DFT results

formula & symmetry & system & functional & remark & result & observed \\
\hline
tetragonal WO3 & P4/ncc, tetragonal & -1.5% axial strain in the [001] direction & GGA-PBEsol & doubtful: the cell's symmetry or starting geometry may have kept it from a lower structure & volume 13.8 Å³/atom & unstrained WO3 (P4/ncc): volume 13.74 Å³/atom (diffraction) \\
CaAg2SnSe4 & I-42m, tetragonal & - & PET-OMAD-S (machine-learned potential) & - & elastic constant C11 51.91 GPa; elastic constant C12 56.93 GPa; elastic constant C13 40.29 GPa; elastic constant C33 35.56 GPa; elastic constant C44 10.74 GPa & - \\
Sc3CuSiSe7 & P6_3, hexagonal & - & GGA-PBEsol & - & volume 20.3 Å³/atom & - \\
Ta3Au3Zn3Al2Ga & P-1, triclinic & - & optB88-vdW & - & density of states within about 0.4 eV of the Fermi level 0.410 states/eV per atom & - \\
C5H13Cl3N2Mg & P2_1, monoclinic & - & HSE06+D3 & - & mean electron effective mass 1.08 m_e & - \\
SnSSe & R3m & - & HSE06+D3(BJ) & doubtful: it relaxed to a cell whose proportions differ from the given one's by over 8% & calculated smallest direct gap 0.725 eV & - \\
Si2C3 & C2/m, monoclinic & +1% axial strain in the [100] direction & HSE & - & calculated smallest direct gap 2.655 eV & - \\
CaPbSn2O6 & Pmm2, orthorhombic & - & GGA-PBEsol & - & volume 13.4 Å³/atom & - \\
CaRhCoP2 & I-4m2, tetragonal & - & GGA-PBEsol & - & elastic constant C13 86.88 GPa; elastic constant C33 235.9 GPa; elastic constant C44 90.32 GPa; largest spin moment on one atom 0.441 μB; Poisson's ratio (Hill average) 0.246; longitudinal speed of sound in a polycrystal 6.232 km/s & - \\
CeRuSbO & P4/nmm, tetragonal & with the lattice vectors of CeRuAsO & GGA-PBEsol & - & mean distance to the nearest neighbour 2.415 Å; mean distance from the Sb site to its 4 nearest neighbours 2.517 Å & - \\
Sb3Ga4P6As & R3m & - & GGA-PBEsol & - & volume 24.4 Å³/atom & - \\
Mn2InAl & P4/mmm, tetragonal & - & HSE03 & doubtful: the cells may differ in a second way, such as a distortion that only some of them made, so their differences needn't come from the stated change & net magnetic moment 1.74 μB/atom & - \\
Cu2HgSnS4 & Ama2, orthorhombic & - & r²SCAN & - & density of states within about 0.4 eV of the Fermi level 0.262 states/eV per atom; energy relative to the I-42m order 73.62 meV/atom & - \\
spinel Co3Se4 & Fd-3m, cubic & - & PET-OMat-S (machine-learned potential) & - & shear modulus (Hill average) 36.74 GPa; Young's modulus (Hill average) 98.28 GPa; elastic constant C11 163.6 GPa; elastic constant C12 69.45 GPa; elastic constant C44 31.09 GPa; Poisson's ratio (Hill average) 0.338 & - \\
La3SeO3 & R-3, rhombohedral & with the lattice vectors of La3SO3 & r²SCAN & - & mean distance to the nearest neighbour 2.481 Å; mean distance from the Se site to its 6 nearest neighbours 3.063 Å & - \\
CdZn3Se3Te & R3m, rhombohedral & - & GGA-PBEsol & - & bulk modulus 57 GPa & - \\
Sr2CaCl6 & Immm, orthorhombic & - & HSE06+D3 & - & calculated band gap 6.60 eV & - \\
TaZr2C2 & P6_3/mmc, hexagonal & - & GGA-PBEsol & - & formation energy -0.69 eV/atom & - \\
SrCoCu4 & P-6m2 & - & GAM & - & formation energy 0.27 eV/atom & - \\
Cu3AsS4 & Pc, monoclinic & - & PET-OMAD-S (machine-learned potential) & - & shear modulus (Hill average) 16.84 GPa; Young's modulus (Hill average) 46.73 GPa; highest zone-centre vibration of the computed cell 342.0 cm⁻¹; energy relative to the Pmn21 order 54.31 meV/atom; Poisson's ratio (Hill average) 0.387; longitudinal speed of sound in a polycrystal 4.458 km/s & Cu3AsS4 (phase not stated): shear modulus 47.5 GPa (298 K, ultrasound), Young's modulus 132 GPa (298 K), longitudinal speed of sound 5.5 km/s (298 K, ultrasound) \\
WTi3O8 & Immm & +2.4% biaxial strain in the (001) plane, other dimensions held & GGA-PBEsol & doubtful & energy relative to the unstrained cell 21.54 meV/atom; mean in-plane stress, positive in tension 13.33 GPa & - \\
Mo3C & Pnma, orthorhombic & - & r2SCAN+rVV10 & - & density of states within about 0.4 eV of the Fermi level 0.537 states/eV per atom & - \\
C6H16B2Cl4N2 & P-1 & - & HSE06+D3 & - & calculated band gap 7.44 eV & - \\
SnNb3Se6Te2 & P3m1, trigonal & at 4.5 GPa & r2SCAN+rVV10 & - & lattice constant a 3.529 Å; lattice constant c 24.71 Å; density 7.021 g/cm³; mean distance to the nearest neighbour 2.650 Å; mean distance from the Nb site to its 6 nearest neighbours 2.626 Å & - \\
Cd2Zn3Se3Te2 & R3m & at 2 GPa & evGW0@r2SCAN & - & calculated smallest direct gap 1.148 eV & - \\
Rb2TiBrCl5 & I4mm, tetragonal & +2.25% axial strain in the [110] direction & PET-OMat-S (machine-learned potential) & - & energy relative to the unstrained cell 0.470 meV/atom; uniaxial stress, positive in tension 0.221 GPa & - \\
chalcopyrite CuBSe2 & I-42d & +0.5% biaxial strain in the (100) plane & GGA-PBEsol & - & calculated band gap 1.39 eV & - \\
TiSe3 & Cmcm, orthorhombic & - & r2SCAN+D3(BJ) & - & volume 21.8 Å³/atom & - \\
CuAl & R-3m, rhombohedral & - & N12 & - & formation energy -0.10 eV/atom & CuAl (C2/m): formation enthalpy -9.8 kcal/mol (298 K) \\
He & Fm-3m, cubic & at 4.5 GPa & HSE06+BSE & - & binding energy of the lowest direct exciton 4.811 eV; energy of the lowest bright exciton 17.06 eV; refractive index at 589 nm with excitons 1.208 & - \\
Mn2CuC & R-3m, rhombohedral & - & AM05 & doubtful: it includes the strain energy of another functional's geometry & formation energy 0.11 eV/atom & - \\
Pb2CuInO3S & P4/nmm & - & SG4 & - & onset of strong absorption (10 per μm) 1.683 eV; reflectance at 589 nm 32.27 %; refractive index at 589 nm 3.330; extinction coefficient at 589 nm 0.957; refractive index at 193 nm 1.819; extinction coefficient at 193 nm 2.025 & - \\